First-principles data

## akimotoite (magnesium metasilicate)
revPBE+D3 results
lattice constant a: 4.747 Å
lattice constant c: 13.558 Å
measured: a = 4.746, c = 13.511 Å (akimotoite (ilmenite type), 298 K, X-ray diffraction)

## C15 yttrium dialuminide
PBE+D3 results
lattice constant a: 7.781 Å
measured: a = 7.86 Å (MgCu2 type (C15))

## antifluorite dipotassium selenide (Fm-3m, #225)
DFT-PBEsol results
lattice constant a: 7.611 Å
measured: a = 7.68 Å (fluorite, X-ray diffraction)

## CsCl-type thallium monobromide
r2SCANh results
lattice constant a: 3.997 Å
measured: a = 3.986 Å (298 K)

## La3CuGeSe7 (P63, #173)
revPBE+D3 results
lattice constant a: 10.578 Å
lattice constant c: 6.084 Å
measured: a = 10.62 Å (hexagonal)

## CrB-type yttrium monosilicide
r2SCAN0 results
lattice constant a: 4.279 Å
lattice constant b: 10.552 Å
lattice constant c: 3.817 Å
measured: a = 4.26, b = 10.53, c = 3.83 Å (orthorhombic Cmcm, 300 K, powder XRD, on the paper's own axes)

## spessartine (Mn3Al2Si3O12)
vdW-DF-cx results
lattice constant a: 11.636 Å
measured: a = 11.615 Å (261 K, diffraction)

## Tl2TeI6 (P21/c, #14)
revPBE results
remark: it relaxed far from the starting structure
lattice constant a: 8.334 Å
lattice constant b: 10.055 Å
lattice constant c: 14.709 Å
cell angle β: 126.02 degrees
measured: a = 7.765, b = 8.174, c = 13.756 Å (X-ray powder diffraction, on the paper's own axes)

## lawsonite (CaAl2Si2O7(OH)2·H2O) (Cmcm, #63)
optB88-vdW results
lattice constant a: 5.854 Å
lattice constant b: 8.863 Å
lattice constant c: 13.207 Å
measured: a = 5.854, b = 8.797, c = 13.139 Å (diffraction, on the paper's own axes)

## 1T-titanium disulphide (P-3m1, #164)
r2SCAN+rVV10 results
lattice constant a: 3.411 Å
lattice constant c: 5.740 Å
measured: a = 3.4, c = 5.69 Å (CdI2 type)

## Lu5In3 (P63/mcm, #193)
BLYP results
lattice constant a: 8.951 Å
lattice constant c: 6.520 Å

## cubic Y2O3 (Ia-3)
vdW-DF-cx results
lattice constant a: 10.572 Å
measured: a = 10.603 Å (cubic)

## thallium tetrathiophosphate (Tl3PS4) (Pnma, #62)
HSE06+D3 results
lattice constant a: 8.663 Å
lattice constant b: 10.637 Å
lattice constant c: 8.930 Å
measured: a = 8.733, b = 10.849, c = 8.959 Å (diffraction, on the paper's own axes)

## Rb(H2SeO3)(HSeO3) (P212121)
MS2 results
lattice constant a: 5.961 Å
lattice constant b: 6.414 Å
lattice constant c: 17.855 Å
measured: a = 5.919, b = 6.252, c = 17.951 Å (diffraction, on the paper's own axes)

## 1T-platinum disulphide (P-3m1, #164)
revPBE+D3 results
lattice constant a: 3.573 Å
lattice constant c: 4.447 Å
measured: a = 3.542, c = 5.043 Å (CdI2 type, single crystal)

## orthorhombic tungsten(IV) telluride
HSE06+D3 results
lattice constant a: 3.435 Å
lattice constant b: 6.190 Å
lattice constant c: 13.362 Å
measured: a = 3.496, b = 6.282, c = 14.073 Å (orthorhombic Td, earlier experimental lattice parameter, on the paper's own axes)